First-principles data

Task: estimate the r2SCAN result for orthorhombic Ca$_{2}$CuUS$_{5}$ (space group #36).
Answer: minimum Cu–S interatomic distance 2.28 Å, minimum U–S interatomic distance 2.56 Å and minimum Ca–S interatomic distance 2.78 Å

Task: estimate the r2SCAN result for monoclinic Ba$_{3}$CuIn (space group #12).
Answer: m(In) 0.20 μB

Task: estimate the r2SCAN result for tetragonal Ni$_{4}$Zn (space group #87).
Answer: volume-normalized absorption cross section of a small nanosphere in water (400–700 nm) 17 μm²/μm³ and volume-normalized absorption cross section of a small nanosphere in water (700–1350 nm) 3.5 μm²/μm³

Q: What does r2SCAN give for CaPtO3 (space group R-3)?
A: The distance to the convex hull is 76 meV/atom, the cohesive energy is 4.97 eV atom⁻¹, the density ρ is 7.38 g/cm³ and the formation energy with SOC is -1.737 eV atom⁻¹.

Task: estimate the r2SCAN result for V7Co (space group I4/mmm).
Answer: color coordinate L* 82, a* (CIELAB colour) 3, b* (CIELAB color) 7 and CIE 1976 a,b chroma 7

Task: estimate the r2SCAN result for orthorhombic Cu$_{6}$Zn$_{5}$In (space group #65).
Answer: formation energy from the elements -0.1 eV atom⁻¹

Q: What does r2SCAN give for WSeS (space group P-6m2)?
A: The r2SCAN band gap without spin-orbit coupling is 0.85 eV.
In the lab, WSeS (P3m1) shows an optical gap of 1.84 eV (film, 1 layer, photoluminescence band centre).

Q: What does r2SCAN give for monoclinic MgPd$_{8}$Zn$_{2}$ (space group #12)?
A: The ρλ figure of merit along the worst transport axis is 24.2 ×10⁻¹⁶ Ω m².

Q: What does r2SCAN give for orthorhombic Ba$_{2}$CaAlSn$_{2}$ (space group #72)?
A: The Ca quadrupolar coupling constant C$_{Q}$ (absolute value) is 1.95 MHz, the highest-frequency Ca NQR line is 0.401 MHz, the electric field gradient V$_{zz}$ at Al is 0.70 ×10²¹ V/m², the EFG asymmetry parameter η at the Al site is 0.36, the Al quadrupolar coupling constant C$_{Q}$ (absolute value) is 2.48 MHz and the highest-frequency Al NQR line is 0.726 MHz.

Task: estimate the r2SCAN result for monoclinic Sr$_{2}$Ag$_{2}$Al$_{3}$ (space group #12).
Answer: volume 24 A^3/atom

Q: What does r2SCAN+rVV10 give for triclinic C$_{16}$H$_{20}$N$_{2}$OS (space group #2)?
A: The volume is 9 A^3/atom.

Q: What does r2SCAN give for orthorhombic CaAuSi (space group #62)?
A: The imaginary part of the interband dielectric function at 0.5 eV is 15, the imaginary part of the interband dielectric function at 0.75 eV is 23, the imaginary part of the interband dielectric function at 1 eV is 24, the imaginary part of the interband dielectric function at 1.25 eV is 17, the imaginary part of the interband dielectric function at 1.5 eV is 10 and the imaginary part of the interband dielectric function at 2 eV is 12.

Q: What does r2SCAN give for orthorhombic MgRh$_{2}$P (space group #63)?
A: The free-carrier plasma frequency is 4.01 eV, the v$_{F}$,rms is 4.78 ×10⁵ m/s, the product of resistivity and mean free path is 16.1 ×10⁻¹⁶ Ω m², the lowest plasma frequency ω$_{p}$ is 2.99 eV, the largest principal plasma frequency is 4.75 eV and the resistivity–mean free path product along the best axis is 11.7 ×10⁻¹⁶ Ω m².

Task: estimate the r2SCAN result for tetragonal La$_{2}$W$_{2}$N$_{5}$ (space group #123).
Answer: La 5d orbital occupancy per atom 1.4, E$_{F}$-referenced center of mass of the occupied La 5d partial DOS -3.92 eV, La 4f orbital occupancy per atom 0.3, E$_{F}$-referenced center of mass of the occupied La 4f partial DOS -2.57 eV, W 5d orbital occupancy per atom 3.7 and E$_{F}$-referenced center of mass of the occupied W 5d partial DOS -4.54 eV

Task: estimate the r2SCAN result for Ca2NiCuSn4 (space group Amm2).
Answer: minimum Ni–Sn interatomic distance 2.48 Å, minimum Cu–Sn interatomic distance 2.51 Å, minimum Ca–Cu interatomic distance 3.33 Å and minimum Ca–Sn interatomic distance 3.34 Å

Task: estimate the r2SCAN result for Ba4Sr4Ca3 (space group C2/m).
Answer: minimum Sr–Sr interatomic distance 3.99 Å, minimum Sr–Ca interatomic distance 4.00 Å, minimum Ba–Sr interatomic distance 4.18 Å and minimum Ba–Ca interatomic distance 4.19 Å